DFT results

When a sheet of CaH2O2 is calculated with PBEsol+U (remark: without LO-TO splitting), the highest-frequency Γ mode without LO–TO splitting is 3799 cm^-1.

When B2 CoFe is calculated with LDA, the C44 is 155.7 GPa and the maximum spin magnetic moment on a single atom is 2.648 Bohr magnetons. In the lab, it shows an ordered moment of 3 μB (CuZn type, for Fe, ordered state).

When ordered ScIn0.5Ga0.5O3 (P-3m1, trigonal) (+3% uniaxial strain parallel to [11-20]) is calculated with PBE, the average transverse strain is -1.254 %.

We ran PBE on ScAl3O6 (P-3m1, trigonal) (at 4 GPa) and found that its a is 3.118 angstrom, its c is 11.62 angstrom, its crystal density is 3.765 g/cm^3, its mean nearest-neighbour distance is 1.896 angstrom, its shortest Al–neighbor distance in the first coordination shell is 1.800 angstrom and its d_max from Al to its first coordination shell is 2.019 angstrom.

When Cd2AsCl (P3m1, trigonal) (-1% isotropic strain within the (0001) plane) is calculated with PET-OMat-S (machine-learned potential), the strain-induced change in total energy is 1.611 meV per atom and the mean in-plane stress (negative in compression) is -0.841 GPa.

We ran PBE+D3(BJ) on VPtTe4 (P2/m, monoclinic) (-2.4% uniaxial strain parallel to [100]) and found that its a is 5.489 angstrom, its b lattice parameter is 3.855 angstrom, its c is 6.895 angstrom, its crystal density is 8.608 g/cm^3, its mean nearest-neighbour distance is 2.690 angstrom and its shortest Te–neighbor distance in the first coordination shell is 2.674 angstrom.

When platinum(IV) sulfide (P-3m1, trigonal) (+3% strain along the [1-100] axis, no transverse cell relaxation) is calculated with optB88-vdW, the lowest optical-branch frequency at the BZ center (negative for an imaginary mode) is 276.2 cm^-1.

When arsenic selenide (C2/m, monoclinic) is calculated with rVV10, the calculated E_g^dir is 0.548 eV. Experiment gives As2Se3 (phase not stated) a smallest direct gap of 2.2 eV (single crystal, optical absorption and photoconduction).

When ordered W0.25Mo0.75Se2 (P-6m2, hexagonal) (+0.5% uniaxial strain parallel to [1-100]) is calculated with HSE06@PBE, the calculated E_g^dir is 1.965 eV.

We ran PBEsol on BaPd2PGe (P4mm, tetragonal) and found that its E_form is -0.72 eV atom⁻¹.

When 3C-silicon carbide (-1.5% uniaxial strain parallel to [110]) is calculated with GFN1-xTB (tight binding), the V/N is 11.2 Å^3/atom. Experiment gives unstrained SiC (F-43m) a volume of 10.35 Å³/atom (diffraction).

We ran HSE06@PBE on digallium triselenide (P6_122, hexagonal) (at 3 GPa) and found that its calculated E_gap is 2.08 eV. When Ga2Se3 (phase not stated) at ambient pressure is measured, the band gap is 1.98 eV.